When Ca2NiN2 (I4/mmm) is calculated with PBE0, the net magnetic moment is 0.0 μB/atom.
We ran r²SCAN+SOC on Ti₃Co₂Cu (P4/mmm) and found that its net magnetic moment is 0.2 μB/atom.
We ran rMGGAC on FeGe2 (I4/mcm) (at 6 GPa) and found that its net magnetic moment is 0.5 μB/atom.
We ran HSE on Sr2CrNbO6 (C2/m) (at 6 GPa) (remark: not the ground state) and found that its net magnetic moment is 0.3 μB/atom.
We ran r²SCAN on WFe2Ni (P4/mmm) (at 5 GPa) and found that its net magnetic moment is 0.5 μB/atom.
We ran mBEEF on MnCo₃Ga₂ (P2/m) and found that its net magnetic moment is 1.0 μB/atom.
We ran HSE06+D3(BJ) on Re2MoS5Te (P3m1) and found that its net magnetic moment is 0.1 μB/atom.
When CaFeOS (P2₁) is calculated with GGA-PBEsol, the net magnetic moment is 0.0 μB/atom.
When ZrPdNiGa (F-43m) (lattice fixed to that of ZrPdNiSn) is calculated with HSE, the net magnetic moment is 0.1 μB/atom.
We ran GGA-PBEsol on full-Heusler MnCo₂Al ((001)-plane biaxial strain: -0.8%) and found that its net magnetic moment is 1.0 μB/atom. In experiments on unstrained MnCo2Al (Fm-3m), the saturation moment per atom is 1 μB.
We ran mBEEF on Ni₄LiCu (P2/m) and found that its net magnetic moment is 0.4 μB/atom.
When Na₂MnSnCl₆ (R3) is calculated with rSCAN, the net magnetic moment is 0.5 μB/atom.
When L10 manganese aluminum (uniaxial [100] strain of +0.5%) is calculated with r²SCAN+SOC, the net magnetic moment is 1.4 μB/atom.
We ran TASK on NiPtBr6 (R-3) (remark: not the ground state) and found that its net magnetic moment is 0.2 μB/atom.
We ran r²SCAN on MnCr2Se4 (P-1) (remark: doubtful) and found that its net magnetic moment is 0.0 μB/atom.
When VO₂ (vanadium(IV) oxide) (P6₃mc) is calculated with DFT-LDA, the net magnetic moment is 0.3 μB/atom.
When HgCrF₆ (R-3) is calculated with r²SCAN, the net magnetic moment is 0.2 μB/atom.
We ran r²SCAN-L on Ti3Cu (Fm-3m) (on the lattice of Ti3Ir) (remark: doubtful: the cells may be in different spin or electronic states, so their differences needn't come from the stated change) and found that its net magnetic moment is 0.7 μB/atom.
We ran SCAN on RbCrS2 (R3m) and found that its net magnetic moment is 0.8 μB/atom.
We ran r²SCAN on ZrTiFe4 (F-43m) (remark: doubtful) and found that its net magnetic moment is 1.2 μB/atom.
When NiPtAl2 (P4/mmm) (on the lattice of RuPtAl2) is calculated with r²SCAN, the net magnetic moment is 0.0 μB/atom.
When full-Heusler TiCo₂Si is calculated with DFT-LDA, the net magnetic moment is 0.4 μB/atom. In experiments on it, the saturation moment per atom is 0.4725 μB (polycrystal, 2 K, SQUID-VSM saturation magnetization).
When NiAg₃ (C2/m) is calculated with GGA-PBEsol, the net magnetic moment is 0.1 μB/atom.
We ran GGA-PBEsol on Ca₂FeO₃ (Immm) and found that its net magnetic moment is 0.4 μB/atom.
When Ni₅Pb (R32) (lattice fixed to that of Pd₅Pb) is calculated with r²SCAN, the net magnetic moment is 0.5 μB/atom.
We ran r²SCAN+rVV10 on Fr2MnCdBrCl5 (Cm) and found that its net magnetic moment is 0.5 μB/atom.
When MnInNO (Pmc2₁) is calculated with HSE (remark: not the ground state), the net magnetic moment is 1.2 μB/atom.
When CoIn (Pm-3m) is calculated with r²SCAN, the net magnetic moment is 0.4 μB/atom.
We ran r²SCAN on Cs₂MoF₅ (P4/mmm) ((001)-plane biaxial strain: +1.5%) (remark: not the ground state) and found that its net magnetic moment is 0.4 μB/atom.
We ran optB88-vdW on WCo₈ (I4/mmm) and found that its net magnetic moment is 0.9 μB/atom.
When Fe₂Co (C2/m) is calculated with r²SCAN, the net magnetic moment is 2.5 μB/atom.
When AlB2-type MnB2 (P6/mmm) (+1.5% uniaxial strain along [1-100], other dimensions held) is calculated with MS2, the net magnetic moment is 0.0 μB/atom. Measurements on unstrained MnB2 (AlB2 type, P6/mmm) find a saturation moment per atom of 0.0633 μB.